First-principles data

ilmenite-type ZnTiO3 (space group R-3)
functional: PBEsol
volume: 10.2 Å³ per atom

CdZnGa4O8 (space group F-43m)
functional: PBEsol
volume: 11.0 Å³ per atom

Cu3PSb (space group P-6m2, #187)
functional: PET-MAD-S 1.6 (machine-learned potential)
volume: 18.7 Å³ per atom

Ga6PAs2Sb3 (space group Pm), +0.5% uniaxial strain along [010]
functional: PET-OMat-S (machine-learned potential)
volume: 26.4 Å³ per atom

ordered Zr0.8Hf0.2O2 (space group Immm, #71), at 3 GPa
functional: PBEsol
volume: 10.7 Å³ per atom

Al2MgO6Zr (space group R32, #155), at 4.5 GPa
functional: PBE
volume: 9.5 Å³ per atom

InN7Sc5Y (space group Cm, #8), +1% biaxial strain in the (001) plane
functional: PET-OMAD-S (machine-learned potential)
volume: 12.0 Å³ per atom

Cl6K3Sc (space group Fm-3m, #225)
functional: LDA
volume: 27.9 Å³ per atom

PtSi (space group P213)
functional: PET-OMat-S (machine-learned potential)
volume: 15.4 Å³ per atom
experimental value: PtSi (Pnma): volume 14.95 Å³/atom (diffraction)

MoN (space group P63/mmc)
functional: SevenNet-0 (machine-learned potential)
volume: 10.2 Å³ per atom
experimental value: MoN (P63mc): volume 10.01 Å³/atom (diffraction)

ZrN (space group P63/mmc)
functional: PW91
volume: 12.2 Å³ per atom
experimental value: ZrN (Fm-3m): volume 11.99 Å³/atom (diffraction)

γ-N4Si3
functional: SevenNet-0 (machine-learned potential)
volume: 8.4 Å³ per atom
experimental value: N4Si3 (P63/m): volume 10.40 Å³/atom (295 K, diffraction)

KNi2Se2 (space group I4/mmm, #139), at 1.5 GPa
functional: PBE
volume: 19.8 Å³ per atom
experimental value: KNi2Se2 (I4/mmm) at ambient pressure: volume 20.49 Å³/atom (300 K, diffraction)

cubic O3Re
functional: BLYP+U
volume: 14.0 Å³ per atom
experimental value: volume 13.02 Å³/atom (diffraction)

Mn3Rh3Sn2 (space group P4mm, #99)
functional: PET-OMat-S (machine-learned potential)
volume: 15.5 Å³ per atom

ordered Cd0.5Hg0.5Te (space group Pmc21, #26), +3.6% uniaxial strain along [100]
functional: AM05
volume: 35.5 Å³ per atom

Sc2AlBN4 (space group Pm)
functional: SevenNet-l3i5 (machine-learned potential)
volume: 10.1 Å³ per atom

GePbRh6 (space group P-6m2, #187), -1.2% biaxial strain in the (0001) plane
functional: PBE
volume: 15.0 Å³ per atom

B2Eu3Pd6Pt (space group R-3m, #166)
functional: PBE+U
volume: 17.6 Å³ per atom

Ag2In (space group P63/mmc, #194), at 10 GPa
functional: MACE-MPA-0 (machine-learned potential)
volume: 17.8 Å³ per atom

ordered HgTe0.5S0.5 (space group Cm, #8)
functional: r2SCAN
remark: doubtful
volume: 30.6 Å³ per atom

BiCuOTe (space group P4/nmm, #129)
functional: PET-MAD-S 1.6 (machine-learned potential)
volume: 19.7 Å³ per atom

Ta2NbAl6 (space group C222)
functional: rSCAN
volume: 16.7 Å³ per atom

Al2Ga6Se7Te (space group P3m1, #156), -1% biaxial strain in the (10-10) plane
functional: r2SCAN+D3(BJ)
volume: 24.9 Å³ per atom